Calculated properties

Formula & Symmetry & System & Theory & Computed lowest direct band-gap energy E$_{dir}$ [eV] & expt. \\
\hline
ZnTe & F$\bar{4}$3m & biaxially strained by -1.5% in the (001) plane & PBEsol & 1.279 & unstrained ZnTe (zinc blende, F-43m): band gap = 2.25 eV \\
ordered Cd$_{0.5}$Zn$_{0.5}$Se & P3m1 & - & HSE03 & 1.601 & Cd0.5Zn0.5Se (alloy, F-43m): band gap = 2.1 eV (experimental value quoted from Adachi's 2009 compilation) \\